Calculated properties

According to r²SCAN+rVV10, Mn3InGaAs4 (space group P3m1) has a largest local moment of 3.77 μB, a magnetization of 0.72 T, a magnitude of the spin polarization at the Fermi level of 10 % and a magnetic energy difference ΔE = E_other − EFM (lowest-energy other order) of 5 meV per magnetic atom.

At the r²SCAN+rVV10 level, V2SiSe5 (space group R-3m) (remark: the magnetic order is undecided) shows a largest local moment of 1.86 μB, a magnetization of 0.28 T, a magnitude of the spin polarization at the Fermi level of 97 % and a magnetic energy difference ΔE = E_other − EFM (lowest-energy other order) of 0.0 meV per magnetic atom.

According to r²SCAN, Ti2GeO2 (space group Pmmn) (remark: the magnetic order is undecided) has a largest local moment of 0.37 μB, a magnetization of 0.00 T, a magnitude of the spin polarization at the Fermi level of 0.00 % and a magnetic energy difference ΔE = E_other − EFM (lowest-energy other order) of -3 meV per magnetic atom.

According to HSE, Tc5V5O24 (space group P2_12_12) has a largest local moment of 1.49 μB, a magnetization of 0.00 T and a magnetic energy difference ΔE = E_other − EFM (lowest-energy other order) of -67 meV per magnetic atom.

According to r²SCAN, WFe6O12 (space group R-3) has a largest local moment of 3.79 μB, a magnetization of 0.00 T and a magnetic energy difference ΔE = E_other − EFM (lowest-energy other order) of -187 meV per magnetic atom.

At the r²SCAN level, TiIn6Cu7O14 (space group R-3) (remark: the magnetic order is undecided) shows a largest local moment of 0.55 μB, a magnetization of 0.02 T, a magnitude of the spin polarization at the Fermi level of 81 % and a magnetic energy difference ΔE = E_other − EFM (lowest-energy other order) of -2 meV per magnetic atom.

At the HSE level, RuBiO4 (space group P-1) shows a largest local moment of 1.46 μB, a magnetization of 0.00 T and a magnetic energy difference ΔE = E_other − EFM (lowest-energy other order) of -136.1 meV per magnetic atom.

According to r²SCAN, Ni5LaSr9O20 (space group Cmmm) (remark: the magnetic order is undecided) has a largest local moment of 0.60 μB, a magnetization of 0.03 T, a magnitude of the spin polarization at the Fermi level of 94 % and a magnetic energy difference ΔE = E_other − EFM (lowest-energy other order) of 0.0 meV per magnetic atom.

According to r²SCAN+U, MnCuBiGeO6 (space group Pnma) has a largest local moment of 3.31 μB, a magnetization of 0.00 T and a magnetic energy difference ΔE = E_other − EFM (lowest-energy other order) of -19 meV per magnetic atom.

At the r²SCAN level, IrMn2 (space group I4/mmm) shows a largest local moment of 3.71 μB, a magnetization of 0.00 T, a magnitude of the spin polarization at the Fermi level of 0.00 % and a magnetic energy difference ΔE = E_other − EFM (lowest-energy other order) of -419.5 meV per magnetic atom.

According to r²SCAN+U, FeAgF5 (space group P-1) has a largest local moment of 4.02 μB, a magnetization of 0.00 T and a magnetic energy difference ΔE = E_other − EFM (lowest-energy other order) of -25 meV per magnetic atom.

At the r²SCAN level, Ag5Li2F12 (space group P-1) shows a largest local moment of 0.54 μB, a magnetization of 0.00 T and a magnetic energy difference ΔE = E_other − EFM (lowest-energy other order) of -20 meV per magnetic atom.

According to r²SCAN+rVV10, SnMoN (space group P-3) has a largest local moment of 0.56 μB, a magnetization of 0.00 T and a magnitude of the spin polarization at the Fermi level of 0.00 %.

According to r²SCAN, BaFe12O19 (space group P63mc) has a largest local moment of 3.82 μB, a magnetization of 0.67 T and a magnetic energy difference ΔE = E_other − EFM (lowest-energy other order) of -346 meV per magnetic atom. Measurements on BaFe12O19 (M-type hexaferrite, P63/mmc) find a saturation magnetisation of 0.478 T (298 K). Measurements on BaFe12O19 (P63/mmc) find an ordered moment of 4.27 μB (single crystal, for Fe, 4 K, single-crystal neutron diffraction).

At the r²SCAN+U level, Mo2O5 (space group P-1) shows a largest local moment of 1.50 μB, a magnetization of 0.00 T and a magnetic energy difference ΔE = E_other − EFM (lowest-energy other order) of -5 meV per magnetic atom.

According to r²SCAN, PrZn3MnN4 (space group P-42m) (remark: 4f moments left out) has a largest local moment of 3.39 μB, a magnetization of 0.37 T, a magnitude of the spin polarization at the Fermi level of 100 % and a magnetic energy difference ΔE = E_other − EFM (lowest-energy other order) of 12 meV per magnetic atom.

According to r²SCAN, CeBN (space group Cmcm) (remark: the magnetic order is undecided) has a largest local moment of 0.22 μB, a magnetization of 0.00 T, a magnitude of the spin polarization at the Fermi level of 0.00 % and a magnetic energy difference ΔE = E_other − EFM (lowest-energy other order) of 0.0 meV per magnetic atom.

According to r²SCAN+U, Ti3ScO6 (space group I2_13) has a largest local moment of 0.73 μB, a magnetization of 0.31 T and a magnetic energy difference ΔE = E_other − EFM (lowest-energy other order) of 6 meV per magnetic atom.

At the r²SCAN level, IrLa2CaO6 (space group P2/c) shows a largest local moment of 0.45 μB, a magnetization of 0.00 T and a magnetic energy difference ΔE = E_other − EFM (lowest-energy other order) of -4 meV per magnetic atom.

According to r²SCAN, RuGa2O5 (space group P-1) has a largest local moment of 1.14 μB, a magnetization of 0.00 T and a magnetic energy difference ΔE = E_other − EFM (lowest-energy other order) of -12 meV per magnetic atom.

At the r²SCAN level, GaCr2Ge (space group Cmcm) shows a largest local moment of 3.25 μB, a magnetization of 0.00 T, a magnitude of the spin polarization at the Fermi level of 0.00 % and a magnetic energy difference ΔE = E_other − EFM (lowest-energy other order) of -210 meV per magnetic atom.

At the r²SCAN+U level, NaFe4In2SbO12 (space group P21/c) shows a largest local moment of 3.88 μB, a magnetization of 0.00 T and a magnetic energy difference ΔE = E_other − EFM (lowest-energy other order) of -199 meV per magnetic atom.

According to r²SCAN+U, Fe2NiLu3O9 (space group Cc) (remark: the magnetic order is undecided) has a largest local moment of 3.84 μB, a magnetization of 0.07 T, a magnitude of the spin polarization at the Fermi level of 86 % and a magnetic energy difference ΔE = E_other − EFM (lowest-energy other order) of -107 meV per magnetic atom.

At the r²SCAN level, Hg2Mn4Ba3As4 (space group P-3m1) shows a largest local moment of 4.12 μB, a magnetization of 0.00 T, a magnitude of the spin polarization at the Fermi level of 0.00 % and a magnetic energy difference ΔE = E_other − EFM (lowest-energy other order) of -235 meV per magnetic atom.

According to r²SCAN+rVV10, MnVNa2H6 (space group P4/mnc) has a largest local moment of 3.58 μB, a magnetization of 0.00 T and a magnetic energy difference ΔE = E_other − EFM (lowest-energy other order) of -8 meV per magnetic atom.

According to r²SCAN, Nb3W3Mn7 (space group R3m) has a largest local moment of 2.93 μB, a magnetization of 0.00 T and a magnitude of the spin polarization at the Fermi level of 0.00 %.

According to r²SCAN, RhCrV4 (space group Cmmm) (remark: the magnetic order is undecided) has a largest local moment of 1.29 μB, a magnetization of 0.00 T and a magnitude of the spin polarization at the Fermi level of 0.00 %.

At the r²SCAN level, CuMn2 (space group Immm) shows a largest local moment of 3.68 μB, a magnetization of 0.00 T and a magnitude of the spin polarization at the Fermi level of 0.00 %.

At the r²SCAN level, IrAu3OF4 (space group P-1) (remark: the magnetic order is undecided) shows a largest local moment of 0.69 μB, a magnetization of 0.04 T and a magnitude of the spin polarization at the Fermi level of 38 %.

At the r²SCAN level, IrCu2O5 (space group P-1) shows a largest local moment of 0.58 μB, a magnetization of 0.00 T and a magnitude of the spin polarization at the Fermi level of 0.00 %.

At the r²SCAN level, MnCoGe2 (space group P21/m) (remark: the magnetic order is undecided) shows a largest local moment of 3.77 μB, a magnetization of 0.00 T, a magnitude of the spin polarization at the Fermi level of 0.00 % and a magnetic energy difference ΔE = E_other − EFM (lowest-energy other order) of -4 meV per magnetic atom.

According to r²SCAN+U, MoFeO4 (space group P2_12_12) has a largest local moment of 3.88 μB, a magnetization of 0.00 T, a magnitude of the spin polarization at the Fermi level of 0.00 % and a magnetic energy difference ΔE = E_other − EFM (lowest-energy other order) of -95 meV per magnetic atom.